Calculated properties

Within SevenNet-l3i5 (machine-learned potential), HfZrTi2Ni4Si4 (Cm) (remark: doubtful: it relaxed to a cell whose proportions differ from the given one's by over 8%) is found to have a bulk elastic modulus of 164 GPa. AuAl8 (I4/mmm) was studied in SevenNet-l3i5 (machine-learned potential), where its bulk elastic modulus equals 78 GPa. Mg3LaY2Zn6In3 (C2) was studied in MACE-MPA-0 (machine-learned potential), where its bulk elastic modulus equals 62 GPa. Within DFT-PBEsol, Hg2Zn2S3Te (P3m1) is found to have a bulk elastic modulus of 58 GPa. Within hybrid DFT (HSE06), BaNiO2 (P3_121) is found to have a bulk elastic modulus of 91 GPa. Within PET-MAD-S 1.6 (machine-learned potential), MgZnTe2 (Pmn21) is found to have a bulk elastic modulus of 40 GPa. NbWS3Te (Pmm2) was studied in rVV10, where its bulk elastic modulus equals 47 GPa. Within MACE-MPA-0 (machine-learned potential), La8Sb5S3 (R-3m) is found to have a bulk elastic modulus of 57 GPa. CaMn2Bi2 (P2_1/m) was studied in DFT-PBEsol (remark: not the ground state), where its bulk elastic modulus equals 44 GPa. As measured, CaMn2Bi2 (trigonal La2O3-type, P-3m1) has a bulk modulus of 38.6 GPa (single crystal, 296 K, single-crystal XRD compression curve). LaPbO (P4/nmm) was studied in DFT (r2SCAN), where its bulk elastic modulus equals 62 GPa. Hf3PtSe8 (C2/m) was studied in rVV10, where its bulk elastic modulus equals 34 GPa. Within SG4, Mo3Sb (Pm-3n) is found to have a bulk elastic modulus of 243 GPa. Within PET-MAD-S 1.6+D3(BJ) (machine-learned potential), CsNa2TaS4 (I-42m) is found to have a bulk elastic modulus of 25 GPa. Within MACE-MPA-0 (machine-learned potential), Ti8Pd2CoCu (C2/m) is found to have a bulk elastic modulus of 149 GPa. Within MACE-MPA-0 (machine-learned potential), RhPt3 (Fmmm) is found to have a bulk elastic modulus of 247 GPa. Hg4STe3 (P-4m2) was studied in DFT-PBEsol, where its bulk elastic modulus equals 45 GPa. Ag4SiSe4 (Cm) was studied in DFT-PBEsol, where its bulk elastic modulus equals 53 GPa. BaAgF6 (C2/m) was studied in SevenNet-0 (machine-learned potential) (remark: doubtful), where its bulk elastic modulus equals 51 GPa. Within MACE-MPA-0 (machine-learned potential), Sc8Ni6InSn (P2/m) is found to have a bulk elastic modulus of 88 GPa. Within MACE-MPA-0 (machine-learned potential), Cu3AuIn5Sn3 (Cm) is found to have a bulk elastic modulus of 59 GPa. Within PBEsol0, Mg2SiO4 (P-3m1) is found to have a bulk elastic modulus of 129 GPa. Measurements on Mg2SiO4 (Pnma) find a bulk modulus of 129.5 GPa (295 K, Voigt-Reuss-Hill average of measured elastic constants). Au2AgZn (P4/mmm) was studied in DFT-PBEsol, where its bulk elastic modulus equals 143 GPa. Pb4AtI7 (Cm) was studied in r²SCAN+rVV10, where its bulk elastic modulus equals 14 GPa. Ru3Co2RhAl6 (Cmmm) was studied in DFT (r2SCAN), where its bulk elastic modulus equals 209 GPa. Within BEEF-vdW, ScPoBr (Pmmn) is found to have a bulk elastic modulus of 17 GPa. Within DFT-PBEsol, Sc3Zr (P4/mmm) is found to have a bulk elastic modulus of 63 GPa. Li2CdCoN2 (Cm) was studied in SevenNet-l3i5 (machine-learned potential), where its bulk elastic modulus equals 70 GPa. CaC2N2S2 (C2/c) was studied in DFT-PBEsol, where its bulk elastic modulus equals 32 GPa. Within MACE-MPA-0 (machine-learned potential), Ni6ZnGa8 (R-3) is found to have a bulk elastic modulus of 121 GPa. Within SevenNet-l3i5 (machine-learned potential), SrV3O8 (C2/m) is found to have a bulk elastic modulus of 52 GPa. ZrIr2Cu (P4/mmm) was studied in hybrid DFT (HSE06), where its bulk elastic modulus equals 235 GPa. Within SevenNet-0 (machine-learned potential), CaRu2SO5 (Cm) is found to have a bulk elastic modulus of 80 GPa.